DFT results

crystal, space group, system, functional, volume per atom [Å³/atom], observed
K3Cd2Cl7, "I4/mmm, tetragonal", -2.25% isotropic strain within the (100) plane, MACE-MPA-0 (machine-learned potential), 29.6, -
Sr2HfZrO6, "P4/mmm, tetragonal", -, PBEsol, 13.9, -
TiSi2O6, "C222, orthorhombic", under uniaxial strain of -2.4% in the [010] direction, PBE, 15.9, -
CaCu5-type LaCo5, -, -2% isotropic strain within the (0001) plane, CHGNet 0.3.0 (machine-learned potential), 14.2, unstrained LaCo5 (P6/mmm): volume = 14.96 Å³/atom (diffraction)
Ta2Nb3C2N3, "Amm2, orthorhombic", +2.4% isotropic strain within the (001) plane, PBEsol, 11.3, -
HfGeSi4O12, C2, at 9 GPa, PBEsol, 10.8, -
Li8PtO6, R-3, at 10 GPa, r2SCAN, 7.8, -
caesium lead triiodide (CsPbI3), "Pm-3m, cubic", -, PBE, 52.8, "CsPbI3 (Pnma): volume = 44.51 Å³/atom (295 K, diffraction)"
Ge2Bi2STe4, Cm, -, PBEsol, 30.4, -
ordered Ge0.75Sn0.25, "P-4m2, tetragonal", -, r2SCAN, 25.8, -
PbSnSTe, "R3m, rhombohedral", -1% isotropic strain within the (0001) plane, PBEsol, 28.0, -
elemental sodium (Na), "Im-3m, cubic", -, r²SCAN+SOC, 37.7, "volume = 37.71 Å³/atom (5 K, diffraction)"
chalcopyrite AgInS2, I-42d, +3% biaxial strain in the (110) plane, PBEsol, 24.5, unstrained AgInS2 (I-42d): volume = 24.16 Å³/atom (diffraction)
SbGaP2, "P3m1, trigonal", pressurized to 6 GPa, vdW-DF2, 25.6, -
MgPbSSe, P3m1, -, PBEsol, 30.0, -
InGaO3, "R32, rhombohedral", +1% isotropic strain within the (0001) plane, PET-MAD-S 1.6 (machine-learned potential), 11.3, unstrained InGaO3 (P63/mmc): volume = 11.42 Å³/atom (diffraction)
Sr3Co2O5Cl2, "I4/mmm, tetragonal", -, rev-vdW-DF2, 14.8, volume = 15.06 Å³/atom (diffraction)
AlB7P8, "Pmm2, orthorhombic", -, PBE+D3(BJ), 16.0, -
LaBiAl2O6, "P42/mcm, tetragonal", -, MACE-MPA-0 (machine-learned potential), 11.2, -
AgIn3, P4/mmm, -, MACE-MPA-0 (machine-learned potential), 24.3, -
SnGe, R-3m, +2% biaxial strain in the (0001) plane, revTPSS, 30.0, -
Si2CGe, "Cm, monoclinic", +2% isotropic strain within the (010) plane, PBEsol, 15.4, -
AuPd3Sn4, "C2/m, monoclinic", -, PBE, 21.3, -
orthorhombic zinc silicon nitride, -, -, PBE, 10.6, -
Pb3GeO4, Cm, -, rev-vdW-DF2, 18.0, -
PtCuNi, F-43m, -, EAM (force field), 13.7, -
Ge3SnS2Te2, "P4/mmm, tetragonal", pressurized to 1 GPa, PET-OMAD-S (machine-learned potential), 23.7, -
Li13Sn5, P-3m1, at 3 GPa, WC, 16.5, Li13Sn5 (P-3m1) at ambient pressure: volume = 18.20 Å³/atom (diffraction)
Fe7Co4Ni3, "P4/mmm, tetragonal", pressurized to 4 GPa, PET-OMat-S (machine-learned potential), 11.0, -
ordered Mg0.5Zn0.5O, "P3m1, trigonal", -, PET-OMat-S (machine-learned potential), 12.3, -
rock salt stannous telluride, "Fm-3m, cubic", pressurized to 1.5 GPa, PW91, 31.6, SnTe (Fm-3m) at ambient pressure: volume = 31.11 Å³/atom (diffraction)
NaTl-type lithium aluminide, -, -, PBE, 16.0, -